Compound  Space group  System  Theory  Remark  Result  experiment
monoclinic GeSiN2O  #4  (100) in-plane biaxial strain of +1.5%  HSEsol  -  calculated min. direct gap 4.948 eV  -
tetragonal Hg2Eu2Mg  #127  -  PBE+U  -  maximum local spin moment 6.810 μB  -
hexagonal InTaS2  #187  uniaxial strain ∥ [1-100]: +1.5%, transverse dimensions constant  PBE  -  calculated electronic band gap 0.00 eV  -
tetragonal Sb2S2Te  #139  at 6 GPa  PBE+D3(BJ)  -  volume 22.6 Å³ per atom  -
double perovskite Ba2ScNbO6  Fm-3m  -  PBEsol  -  volume 13.7 Å³ per atom  -
tetragonal PdPt3Fe12  #139  -1% [001] uniaxial strain  PBEsol  -  magnetic moment per atom 2.01 μB per atom  -
monoclinic GeSi2C3  #12  -  PET-OMAD-S (machine-learned potential)  -  ΔE_f 0.49 eV atom⁻¹  -
trigonal HfSi2CGe2  #156  -  PBE  -  electronic density of states near the Fermi level (within about 0.2 eV) 0.401 states/eV per atom  -
orthorhombic Cd2SbTaAs4  #25  -  revTPSS  -  ΔE_f 0.16 eV atom⁻¹  -
orthorhombic LiHS  #40  +2.25% shear deformation between [001] and [010]  HSE06  -  calculated min. direct gap 4.626 eV  -
CoNi4Cu5  P-6m2  -  PBEsol  doubtful  length of lattice vector a 2.458 Å; lattice constant c 20.50 Å; density 9.464 g cm⁻³; average nearest-neighbor distance ⟨d_NN⟩ 2.458 Å; minimum distance from Co to its nearest neighbors 2.458 Å; longest Co–neighbour distance in the first coordination sphere 2.491 Å  -
orthorhombic VTaO5  #65  at 1.5 GPa  r2SCAN  -  electronic density of states near the Fermi level (within about 0.4 eV) 0.105 states/eV per atom  -
cubic CuDyTl2Cl6  #225  -  PBEsol  -  volume 25.6 Å³ per atom  -
monoclinic Ti3Hf4N7  #12  -2% [010] uniaxial strain  SCAN  -  electronic density of states near the Fermi level (within about 0.4 eV) 0.351 states/eV per atom  -
tetragonal AgCeSb2  #129  -  LDA  doubtful  electronic density of states near the Fermi level (within about 0.2 eV) 1.421 states/eV per atom; spin polarization ratio near the Fermi energy 78.24 %  -
SrTiO3  Amm2  -  rigid-ion Morse (force field)  doubtful  volume 12.1 Å³ per atom  SrTiO3 (Pm-3m): volume 11.91 Å³/atom (diffraction)
monoclinic Sn3Si5Ge8  #8  ordered Cm structure with 50% unlike-atom pairs  GFN1-xTB (tight binding)  -  volume 24.7 Å³ per atom  -
monoclinic Zn2MgO3  #9  uniaxial strain ∥ [001]: -4.5%, transverse dimensions constant  optB88-vdW  -  conduction-band effective mass 0.26 m0  -
rhombohedral Ti2PdMnO6  #146  -  PBE  -  magnetic moment per atom 0.48 μB per atom  -
orthorhombic Mg3SeTe2  #44  -  LDA  without LO-TO splitting  highest optical phonon frequency at Γ 288 cm-1  -
tetragonal Al2AgCo  #123  (001) in-plane biaxial strain of -3.6%  PBEsol  -  wavenumber of the lowest-lying optical phonon at the Brillouin zone centre (negative if imaginary) 82.74 cm-1  -
trigonal InAg3  #164  (0001) in-plane biaxial strain of +1.2%  PBEsol  -  wavenumber of the lowest-lying optical phonon at the Brillouin zone centre (negative if imaginary) 51.78 cm-1  -
Ga3AlO6  R3  +1.5% biaxial strain in the (0001) plane  PBE0@PBE  -  calculated electronic band gap 5.08 eV  Al0.5Ga1.5O3 (alloy, monoclinic beta, C2/m): band gap 5.15 eV (film, XPS energy loss onset)
monoclinic PdPt3GeSi3  #6  -  PBEsol  -  volume 15.1 Å³ per atom  -